{"formula": "cubic Y2O3", "sg": "Ia-3", "expt.": "highest zone-centre phonon = 592 cm⁻¹ (powder, Raman)", "xc": "r2SCAN meta-GGA", "remark": "without LO-TO splitting", "top zone-centre optical mode [cm^-1]": 592}
{"formula": "AuPb", "sg": "P21/m", "xc": "r2SCAN meta-GGA", "remark": "without LO-TO splitting", "top zone-centre optical mode [cm^-1]": 98}
{"formula": "AgAlO2", "sg": "P3m1, trigonal", "expt.": "AgAlO2 (3-layer polytype, R-3m): highest zone-centre phonon = 711 cm⁻¹ (powder, Raman)", "xc": "DFT (PBEsol)", "remark": "without LO-TO splitting", "top zone-centre optical mode [cm^-1]": 660}
{"formula": "GaMgPd", "sg": "P-6m2, hexagonal", "xc": "BEEF-vdW", "remark": "without LO-TO splitting", "top zone-centre optical mode [cm^-1]": 223}
{"formula": "Al3B2P5", "sg": "Imm2, orthorhombic", "xc": "r2SCAN meta-GGA", "remark": "without LO-TO splitting", "top zone-centre optical mode [cm^-1]": 677}
{"formula": "AgNaSe4Y2", "sg": "P2/m, monoclinic", "case": "-3% uniaxial deformation along [010]", "xc": "HSE06 hybrid DFT", "remark": "without LO-TO splitting", "top zone-centre optical mode [cm^-1]": 226}
{"formula": "RaS2", "sg": "C2/c, monoclinic", "case": "biaxial ε∥ = +1.6%, (001) plane", "xc": "r2SCAN meta-GGA", "remark": "without LO-TO splitting", "top zone-centre optical mode [cm^-1]": 473}
{"formula": "C2HfNb2", "sg": "Immm, orthorhombic", "xc": "MACE-MPA-0 (machine-learned potential)", "remark": "without LO-TO splitting", "top zone-centre optical mode [cm^-1]": 646}
{"formula": "cubic Al3Ti", "xc": "DFT (PBEsol)", "remark": "without LO-TO splitting", "top zone-centre optical mode [cm^-1]": 353}
{"formula": "Sr2Ni3", "sg": "Immm", "xc": "DFT (PBEsol)", "remark": "without LO-TO splitting", "top zone-centre optical mode [cm^-1]": 232}
{"formula": "CoO3Sr2", "sg": "Immm, orthorhombic", "case": "lattice fixed to that of Ca2CoO3", "xc": "DFT (PBEsol)", "remark": "without LO-TO splitting", "top zone-centre optical mode [cm^-1]": 765}
{"formula": "AlGa3P3Sb", "sg": "Pm, monoclinic", "xc": "DFT (PBEsol)", "remark": "without LO-TO splitting", "top zone-centre optical mode [cm^-1]": 403}
{"formula": "MgRh2Si", "sg": "Fm-3m, cubic", "xc": "r2SCAN meta-GGA", "remark": "without LO-TO splitting", "top zone-centre optical mode [cm^-1]": 356}
{"formula": "S3W", "sg": "Im-3, cubic", "xc": "r2SCAN meta-GGA", "remark": "without LO-TO splitting", "top zone-centre optical mode [cm^-1]": 464}
{"formula": "Cd2Mg3S2Te3", "sg": "R3m, rhombohedral", "case": "+2% biaxial strain in (0001), no Poisson relaxation", "xc": "r2SCAN meta-GGA", "remark": "without LO-TO splitting", "top zone-centre optical mode [cm^-1]": 301}
{"formula": "Al2Sc3Zn", "sg": "P4/mmm, tetragonal", "case": "biaxial ε∥ = +3%, (110) plane", "xc": "HSE06 hybrid DFT", "remark": "without LO-TO splitting", "top zone-centre optical mode [cm^-1]": 274}
{"formula": "RuSe2", "sg": "C2/m, monoclinic", "case": "shear strain of +2.4% between the [001] and [010] directions", "xc": "rVV10", "remark": "without LO-TO splitting", "top zone-centre optical mode [cm^-1]": 298}
{"formula": "SnTe", "sg": "Pnma, orthorhombic", "case": "external pressure of 1 GPa", "xc": "r2SCAN+rVV10", "remark": "without LO-TO splitting", "top zone-centre optical mode [cm^-1]": 148}
{"formula": "GaLaPt2", "sg": "R-3m, rhombohedral", "xc": "PET-OMAD-S (machine-learned potential)", "remark": "without LO-TO splitting", "top zone-centre optical mode [cm^-1]": 193}
{"formula": "ZrAlC2", "sg": "P4/mmm", "xc": "DFT-LDA", "remark": "without LO-TO splitting", "top zone-centre optical mode [cm^-1]": 673}
{"formula": "Co5SbTe2", "sg": "I4/mmm, tetragonal", "xc": "rVV10", "remark": "without LO-TO splitting", "top zone-centre optical mode [cm^-1]": 264}
{"formula": "Ga3LaSc2", "sg": "P4/mmm, tetragonal", "case": "biaxial ε∥ = -0.8%, (001) plane", "xc": "r2SCAN meta-GGA", "remark": "without LO-TO splitting", "top zone-centre optical mode [cm^-1]": 230}
{"formula": "HgMg3Te4", "sg": "P-43m, cubic", "case": "uniaxial ε_[001] = +3%, ε⊥ = 0", "xc": "PET-OMat-S (machine-learned potential)", "remark": "without LO-TO splitting", "top zone-centre optical mode [cm^-1]": 248}
{"formula": "GeK2Na2O4", "sg": "C2/m, monoclinic", "xc": "DFT (PBEsol)", "remark": "without LO-TO splitting", "top zone-centre optical mode [cm^-1]": 524}